Computed values

formula; space group; system; measured; method; volume [Å³ per atom]
trigonal calcium zinc phosphide (CaZn2P2); P-3m1; (11-20) biaxial strain, ε = +0.75%; unstrained CaZn2P2 (P-3m1): volume 19.31 Å³/atom (diffraction); PBE+D3; 19.0
rock-salt CaTe; -; -; volume 31.93 Å³/atom (diffraction); MS2; 32.4
B4NAs3; R3m; -; -; GGA-PBE; 12.1
trigonal TaAsSi; P3212; -; TaAsSi (P4/nmm): volume 16.03 Å³/atom (diffraction); PET-OMat-S (machine-learned potential); 15.8